At the hybrid DFT (HSE06) level, Pr2O3 (No. 167) (remark: 4f levels left out) shows a theoretical band gap of 5.11 eV. Experiment gives Pr2O3 (phase not stated) a band gap of 3.8 eV. According to DFT (r2SCAN), EuB2O3F2 (No. 185) has a volume of 9.9 Å³/atom. At the r2SCAN+D4 level, Zr3Te4Cl4 (No. 156) shows an exfoliation energy of 10.4 meV/Å². According to DFT (r2SCAN), ScNiZn (No. 63) has a density of 6.13 g/cm³, an energy above competing phases of -33 meV/atom, a cohesive energy of 3.86 eV/atom and a states at Fermi level of 0.57 per eV per atom. At the DFT (r2SCAN) level, ThNiBN (No. 129) shows an energy of formation of -1.10 eV/atom. At the GW (G₀W₀@r2SCAN) level, Cs5IBr4 (No. 12) (start: r²SCAN) shows a theoretical band gap of 6.91 eV. At the DFT-PBE level, TaNbNi2B2 (No. 31) shows a volume of 11.1 Å³/atom. At the DFT (r2SCAN) level, Rb3BP2 (No. 15) shows a volume of 32.6 Å³/atom. Experiment gives Rb3BP2 (C2/c) a volume of 32.33 Å³/atom (diffraction). According to DFT-PBE, PrRh2B2 (Fddd) has a bulk modulus of 167 GPa. According to DFT-PBE, NaVSe2 (No. 13) has a density of 4.58 g/cm³, an energy above competing phases of -4 meV/atom, a cohesive energy of 3.80 eV/atom and a states at Fermi level of 0.55 per eV per atom. When NaVSe2 (type II, NaCrS2 type, R-3m) is measured, the density is 4.63 g/cm³ (300 K, X-ray density, X-ray diffraction). According to r2SCANh, Li4AuCl5 (No. 12) has a theoretical band gap of 3.59 eV. According to r2SCAN+rVV10, AgCdUCl6 (No. 2) has a density of 5.45 g/cm³, an energy above competing phases of 95 meV/atom and a cohesive energy of 3.65 eV/atom. At the r2SCAN+U level, NaCo2O4 (No. 11) shows a largest atomic moment of 1.05 μB, a magnetisation of 0.00 T and a lead of parallel spins over the best other order of -18 meV per magnetic atom. Measurements on Na0.5CoO2 (alloy, Pmmn) find an ordered moment of 0.34 μB (for Co, Co1 site (larger moment), low temperature, neutron diffraction). According to DFT (r2SCAN), AuRu(CN)3 (No. 12) has a net moment of 0.00 μB/atom. According to DFT (r2SCAN), NiMnO2(OH)2 (No. 14) has an energy of formation of -1.46 eV/atom. According to r2SCAN+rVV10, Cs2AuBi (P-3m1) has a density of 5.93 g/cm³, an energy above competing phases of 152 meV/atom, a cohesive energy of 2.35 eV/atom and a states at Fermi level of 0.83 per eV per atom. At the r2SCAN+rVV10 level, LiCa3Mg (No. 160) shows a theoretical band gap of 0.00 eV. According to DFT (r2SCAN), CeNi4Cd (No. 216) has an energy of formation of -0.31 eV/atom. At the DFT (LDA) level, KHgBi (No. 187) shows a volume of 35.0 Å³/atom. According to r2SCAN+rVV10, Li2BaEuSb2 (No. 164) has a bulk modulus of 36 GPa. According to r2SCAN+U+V, Cs3Fe2Cl9 (No. 164) (element: Fe) has a mean U by linear response in r2SCAN of 3.76 eV and a mean V to the ligands by linear response in r2SCAN of 0.00 eV. According to r2SCAN+D4, NH4P (No. 14) has a net moment of 0.00 μB/atom. According to hybrid DFT (HSE06), Ba4TiSi3O12 (P1) has a volume of 16.6 Å³/atom. According to AFQMC on cohesion (with the RPA's size correction), NaAgF4 (No. 12) has a cohesive energy by AFQMC of 2.94 eV per atom and a share of the cohesive energy that comes from correlation of 49 %. At the r2SCAN+D4 level, Si(NH3)H3I (No. 160) shows a theoretical least direct gap of 4.76 eV. According to hybrid DFT (HSE06), Rb2CrO3 (No. 15) has a net moment of 0.33 μB/atom. According to r2SCAN+U, MnSiF6 (No. 163) has a density of 3.60 g/cm³. According to DFT (r2SCAN), Pt8Si3 (No. 65) has an energy of formation of -0.65 eV/atom. According to DFT-PBE, TbPd3In2 (No. 164) has a density of 10.20 g/cm³, an energy above competing phases of 17 meV/atom and a states at Fermi level of 0.44 per eV per atom. At the DFT (r2SCAN) level, LiCuFe4O8 (No. 160) shows an energy of formation of -1.52 eV/atom. According to r2SCAN+U, CrF4 (No. 80) has a largest atomic moment of 1.55 μB, a magnetisation of 0.33 T and a lead of parallel spins over the best other order of 2 meV per magnetic atom. At the hybrid DFT (HSE06) level, LuAgHgF6 (No. 174) shows a volume of 12.9 Å³/atom.